First-principles data

- GeBiSbTe4 (I-4m2, no. 119): PET-OMAD-S (machine-learned potential) formation energy from the elements -0.03 eV per atom
- Au-Li compound Au4Li (R-3m, no. 166): PET-MAD-S 1.6 (machine-learned potential) c44 15.09 GPa, polycrystalline Poisson's ratio ν (Hill average) 0.395, longitudinal acoustic velocity (polycrystalline average) 2.920 km s⁻¹, transverse wave speed cT in a polycrystalline solid 1.217 km s⁻¹, θD^el 159.9 K
- FeO (Fm-3m), started as R-3m: MACE-MPA-0 (machine-learned potential) E − E_rocksalt 0.00 meV atom⁻¹
- B1 hafnium(III) nitride: optB88-vdW mean atomic volume 11.5 Å3/atom [measured: volume = 11.53 Å³/atom (diffraction)]
- 1T'-tantalum(IV) telluride, biaxial ε∥ = -0.5%, (001) plane: DFT-LDA electronic DOS in a window of about ±0.2 eV centered on the Fermi energy 0.383 states/eV per atom
- Cd3BeS3Se (R3m, no. 160), +4.5% shear, axes [1-100] and [11-20]: SevenNet-0 (machine-learned potential) energy difference ΔE with respect to the unstrained lattice 3.299 meV atom⁻¹, τ_shear 0.991 GPa
- ScLaBiFeO6 (R3, no. 146), biaxial ε∥ = +1.6%, (0001) plane: DFT (PBEsol) (remark: doubtful) electron effective mass 4.38 m_0
- tin aluminum hafnium oxide SnAl2HfO6 (P4/mmm, no. 123): DFT (PBE) cell length a 3.708 Å, cell parameter along the c axis 7.515 Å, density 7.184 g cm⁻³, average nearest-neighbor distance 1.998 Å, shortest Al nearest-neighbour distance 1.836 Å, distance from aluminum to the furthest atom in its first coordination sphere 1.922 Å
- CdZnS2 (P-4m2): GW (G0W0 from PBE) computed minimum vertical band gap 2.412 eV
- Al3B5N8 (Cm, no. 8), under uniaxial strain of -1% in the [100] direction: PBEsol+D3(BJ) electron effective mass 0.40 m_0
- Co-Cu-Sn compound CoCuSn2 (P-3m1, no. 164), biaxial ε∥ = -1.6%, (11-20) plane: optB86b-vdW electronic DOS in a window of about ±0.2 eV centered on the Fermi energy 0.633 states/eV per atom, ⟨vF⟩ 5.524 10⁵ m/s, energy difference ΔE with respect to the unstrained lattice 4.535 meV atom⁻¹, average in-plane normal stress (+ tensile, − compressive) -2.525 GPa
- YLu2F9 (P-3m1), +1% uniaxial strain along [11-20]: DFT (PBEsol) (remark: doubtful) mean atomic volume 14.0 Å3/atom